DFT results

Q: What does SCAN give for cubic Zr3TaN (Pm-3m)?
A: The density of states within about 0.2 eV of the Fermi level is 0.596 states/eV per atom.

In the lab, Ti3Cu4 (I4/mmm) shows an ordered moment of 0.17 μB (single crystal, for Ti, 5 K, single-crystal neutron diffraction).
Q: What does AM05 give for tetragonal Ti3Cu4 (I4/mmm) (remark: doubtful: the run may have ended in a false, metastable or unconverged electronic or spin state)?
A: The density of states within about 0.2 eV of the Fermi level is 0.601 states/eV per atom and the largest spin moment on one atom is 0.000 μB.

Task: estimate the PBEsol result for cubic CrAl (Pm-3m) (remark: not the ground state).
Answer: density of states within about 0.2 eV of the Fermi level 0.538 states/eV per atom, mean Fermi velocity 3.685 10⁵ m/s, spin polarisation near the Fermi level -20.21 % and largest spin moment on one atom 2.470 μB

Q: What does r²SCAN-L give for rhombohedral Ca4Ga2Al (R-3m)?
A: The density of states within about 0.2 eV of the Fermi level is 0.499 states/eV per atom.